First-principles data

When K4SnS4 [P-43m] (+1.5% biaxial strain in the (001) plane) is calculated with PBEsol+D3(BJ), the theoretical lowest direct bandgap is 1.994 eV.

We ran PBE on L10 MnNi [P4/mmm] and found that its mean density of states in a window of roughly ±0.4 eV centred on E_F is 0.814 states/eV per atom and its largest local spin magnetic moment μ_spin is 3.391 μ_B.

When ScBP2 [Amm2] is calculated with WC, the mean density of states in a window of roughly ±0.4 eV centred on E_F is 0.220 states/eV per atom.

When K4P3Br3 [Cm] (at 1.5 GPa) is calculated with PBE, the lattice parameter a is 10.62 Å, the lattice constant b is 7.674 Å, the c is 9.049 Å, the volumetric mass density is 2.296 g/cm3, the average nearest-neighbor distance is 2.781 Å and the minimum first-shell coordination distance d_min of K is 3.076 Å.

Experimentally, Nb2O5 (orthorhombic T-phase, Pbam) has a band gap of 3.42 eV (powder, UV-vis spectroscopy). We ran PBE0@PBE on orthorhombic Nb2O5 [Pmmn] and found that its theoretical lowest direct bandgap is 5.605 eV.

When Al is calculated with LDA+SOC, the mean density of states in a window of roughly ±0.2 eV centred on E_F is 0.395 states/eV per atom and the ⟨v_F⟩ is 15.11 10⁵ m/s.

When hexagonal CoTe [P63/mmc] is calculated with PBE, the N(E_F) is 0.804 states/eV per atom and the ⟨v_F⟩ is 3.614 10⁵ m/s.

When monoclinic C7Ge5 [Cm] (-2.25% (010) biaxial strain) is calculated with PBEsol, the theoretical band gap E_g is 0.00 eV.

We ran PBEsol on orthorhombic N2OTi2 [Cmc21] and found that its atomic volume is 16.3 Å³ per atom.

We ran MACE-MPA-0 (machine-learned potential) on rhombohedral CdFe4Mn2Sn [R-3m] and found that its lowest q = 0 optical phonon frequency ν_opt (minus sign if imaginary) is 73.05 cm^-1.

We ran LDA on cubic Fe7Pt [Im-3m] (remark: doubtful) and found that its mean density of states in a window of roughly ±0.2 eV centred on E_F is 1.097 states/eV per atom and its near-E_F spin polarization is 5.91 %.

We ran PBE on rhombohedral Ag3Cu3Sn2 [R3m] and found that its atomic volume is 17.3 Å³ per atom.

We ran PBEsol on an ultrathin sheet of InSe (+2.4% in-plane uniaxial strain perpendicular to the shortest lattice vector) (remark: doubtful) and found that its hole conductivity effective mass (directional harmonic mean) is 2.956 m_0.

When NTi (Fm-3m) is measured, the volume is 9.49 Å³/atom (diffraction). We ran LDA on NTi and found that its atomic volume is 9.1 Å³ per atom.

We ran PET-OMat-S (machine-learned potential) on trigonal CoCuNb2Sn2 [P3m1] (+4.5% strain along [1-100], no Poisson relaxation) and found that its E(ε) − E(0) is 20.47 meV per atom and its uniaxial stress (tension positive) is 7.887 GPa.

When Sc2GaN3 [P-3m1] is calculated with PET-MAD-S 1.6 (machine-learned potential) (remark: without LO-TO splitting), the highest phonon wavenumber at q = 0 (without LO–TO splitting) is 696 cm^-1.